Computed values

formula	symmetry	case	theory	remark	result	measured
YSc6GaN8 (yttrium scandium gallium nitride)	No. 25	neutral scandium vacancy (site 3 of 6), 32-atom cell, from the pure elements	PBEsol	doubtful	E_f 9.2 eV	-
BaZnO2 (barium zinc oxide)	No. 63	-	MS1	-	atomic volume 16 A^3/atom	BaZnO2 (P3121): volume 17.00 Å³/atom (diffraction)